DFT results

rhombohedral Mn₂Ag₂NiO₆ [R3] | HSE | volume per atom: 11.5 Å3/atom
trigonal sodium hexafluorozirconate (Na₂ZrF₆) [P-31m] | PET-MAD-S 1.6 (machine-learned potential) | volume per atom: 13.8 Å3/atom [observed: Na2ZrF6 (P21/c): volume = 13.34 Å³/atom (diffraction)]
tetragonal ordered CaHf₀.₅Ti₀.₅O₃ [I4/m], 3 GPa | GGA-PBEsol | volume per atom: 11.7 Å3/atom
tetragonal ScAsSb [P4/nmm] | r²SCAN | volume per atom: 22.8 Å3/atom